Computed values

| compound | space group | system | method | remark | result | observed |
|---|---|---|---|---|---|---|
| Al1 Ga3 N4 | No. 215 | -2% biaxial strain in the (001) plane | GGA-PBEsol | - | lowest ω_opt(Γ) (< 0 if imaginary) 189.0 cm⁻¹; average high-frequency dielectric constant 5.444; direction-averaged n(0) 2.333; refractive index difference ne − no 0.013 | - |
| Sn4PbSi3 | Pmm2 | - | DFT-LDA | doubtful | electronic density of states near the Fermi level (within about 0.2 eV) 0.140 states/eV per atom | - |
| C3 Ge3 Si2 | No. 156 | - | GGA-PBE | - | mean atomic volume 13.9 Å3/atom | - |
| TaHf2NbSi4 | Pmmm | - | r²SCAN | - | mean atomic volume 16.5 Å3/atom | - |
| GaAl4 | I4/mmm | - | MACE-MPA-0 (machine-learned potential) | - | lowest ω_opt(Γ) (< 0 if imaginary) 66.42 cm⁻¹ | - |
| In1 S1 | No. 12 | +1% biaxial strain in the (010) plane | DFT-LDA | - | ΔE vs. the undeformed cell 1.476 meV/atom; average of the two in-plane principal stresses (tension taken as positive) 1.053 GPa | - |
| Se3 W1 | No. 129 | - | AM05 | doubtful: it relaxed to a cell whose proportions differ from the given one's by over 8% | E_form 0.27 eV per atom | - |
| Li2 Pd1 Pt1 Zn4 | No. 166 | - | GGA-PBE | - | electronic density of states near the Fermi level (within about 0.2 eV) 0.296 states/eV per atom | - |
| Ti3CN2 | P-3m1 | - | GFN1-xTB (tight binding) | - | modulus of rigidity (Hill average) 113.3 GPa; Young's modulus (Voigt–Reuss–Hill average) 294.7 GPa; elastic stiffness coefficient c11 402.2 GPa; elastic stiffness coefficient c12 169.0 GPa; elastic stiffness coefficient c13 166.0 GPa; elastic stiffness coefficient c33 402.9 GPa | - |
| Ag2 Au1 Pd1 | No. 25 | - | GGA-PBEsol | doubtful: the k-mesh, or the interpolation on it, may be too coarse | electronic density of states near the Fermi level (within about 0.2 eV) 0.317 states/eV per atom; ⟨vF⟩ 8.980 10⁵ m/s | - |
| NaCl-type MgTe | - | - | LDA+U+SOC | - | mean atomic volume 25.0 Å3/atom | MgTe (P63mc): volume 32.42 Å³/atom (diffraction) |
| Co3 Ir1 Si4 | No. 146 | - | GFN1-xTB (tight binding) | - | modulus of rigidity (Hill average) 61.95 GPa; Young's modulus (Voigt–Reuss–Hill average) 165.8 GPa; elastic stiffness coefficient c11 258.6 GPa; elastic stiffness coefficient c12 136.1 GPa; elastic stiffness coefficient c13 130.5 GPa; elastic stiffness coefficient c33 231.8 GPa | - |
| Ag1 Al3 Cu3 Pt5 | No. 10 | -2% biaxial strain in the (100) plane | EAM (force field) | doubtful: it relaxed to a cell whose proportions differ from the given one's by over 8% | mean atomic volume 13.9 Å3/atom | - |
| Ga3 In1 N6 Y2 | No. 157 | -3% biaxial strain in the (0001) plane | GGA-PBEsol | - | relative change in the (0001) interplanar spacing 2.522 % | - |
| Ga1 In1 S3 | No. 12 | +0.5% biaxial strain in the (001) plane | HSE06@PBE | - | calculated direct band gap 1.738 eV | unstrained Ga1 In1 S3 (P61): band gap 2.73 eV (imaging spectroscopic ellipsometry) |
| Al1 B7 P8 | No. 44 | at 1 GPa | PBE+D3(BJ) | - | distance from Al to its farthest first-shell neighbor 2.065 Å; relative change in volume ΔV/V0 -3.144 % | - |